Calculated properties

Q: What does the Bethe-Salpeter equation (on r²SCAN's bands) give for rock-salt CaS (space group Fm-3m) (gap: G0W0)?
A: The E_b^BSE (lowest singlet exciton) is 0.326 eV, the energy of the first bright exciton relative to the lowest singlet exciton is 26 meV, the first bright exciton's total oscillator strength is 5.94 per nm³, the first bright exciton's oscillator strength in its most strongly absorbed polarisation is 5.9 per nm³ and the singlet–triplet exchange splitting of the lowest exciton is 74.7 meV.

Task: estimate the PBEsol result for HfAg (space group P4/nmm).
Answer: density ρ 12.63 g/cc and D(E_F) 0.53 per eV per atom

Q: What does Boltzmann equation in PET-OMat, on a structure that the potential relaxed and DFT didn't give for NaGaCr₂O₈ (space group C2/m) (temperature: 300)?
A: The direction-averaged lattice thermal conductivity at 300 K from the phonon BTE with a machine-learning interatomic potential is 1.64 W/(m K), the lattice thermal conductivity along the most conductive direction at 300 K from the Boltzmann transport equation with a machine-learned potential is 2.77 W/(m K), the smallest eigenvalue of κ_lat (ML potential, phonon BTE, T = 300 K) is 0.74 W/(m K), the ratio of κ_L along the most conductive direction to that along the least conductive at 300 K (Boltzmann transport, ML interatomic potential) is 3.75, the average isotopically pure lattice thermal conductivity at 300 K (BTE, machine-learning potential) is 1.65 W/(m K) and the mean ratio of phonon linewidth to phonon frequency at 300 K from the Boltzmann equation with MLIP force constants is 5.4 %.

Q: What does r²SCAN+rVV10 give for Ge2S3 (space group Cc)?
A: The density ρ is 3.14 g/cc and the cohesive energy (E_coh) is 3.78 eV atom⁻¹.

Task: estimate the HSE06 result for CaBi₂TiO₆ (space group R3).
Answer: E_form -2.13 eV atom⁻¹

Task: estimate the r²SCAN+rVV10 result for niobium dioxide bromide (space group P4/nmm).
Answer: volume 20.6 A^3/atom

Task: estimate the HSE06 result for CaZn₂As₂ (space group P3̄m1).
Answer: calculated VBM–CBM gap 1.24 eV

Task: estimate the r2SCAN result for VW₂AlC₂ (space group P6₃/mmc).
Answer: density ρ 11.04 g/cc, cohesive energy (E_coh) 6.77 eV atom⁻¹ and D(E_F) 0.572 per eV per atom

Task: estimate the r2SCAN result for BiHg₂BeF₇ (space group P1).
Answer: volume 15.3 A^3/atom

Q: What does an optimally tuned hybrid with spin-orbit coupling give for B2 thallium chloride?
A: The calculated VBM–CBM gap is 2.85 eV.
Measurements on it find a band gap of 3.2 eV (single crystal, luminescence excitation spectra).

Q: What does r2SCAN give for Zn4PdO5 (space group P42/mmc)?
A: The E_form is -1.40 eV atom⁻¹.

Task: estimate the r²SCAN+rVV10 result for CaI₃(SCN) (space group P1̄).
Answer: E_form -0.63 eV atom⁻¹

Task: estimate the G0W0@r²SCAN (with r²SCAN's spin-orbit coupling added) result for BaAl2TeI6 (space group P1).
Answer: calculated minimum direct band gap (G0W0+SOC) 4.99 eV and calculated ΔE_g (direct minus fundamental, SOC-corrected G0W0) 0.17 eV

Task: estimate the r²SCAN+rVV10 result for thorium monotelluride (space group P6₃/mmc).
Answer: density ρ 9.56 g/cc, cohesive energy (E_coh) 5.61 eV atom⁻¹ and D(E_F) 0.872 per eV per atom
In the lab, ThTe (CsCl type, Pm-3m) shows a density of 10.61 g/cm³ (X-ray density).

Q: What does r²SCAN+rVV10 give for BaTm₂Se₄ (space group Pnma)?
A: The E_form is -2.31 eV atom⁻¹.

Task: estimate the HSE06 result for Bi2GeTe4 (space group R-3m).
Answer: calculated VBM–CBM gap 1.00 eV
Experimentally, it has a band gap of 0.2 eV.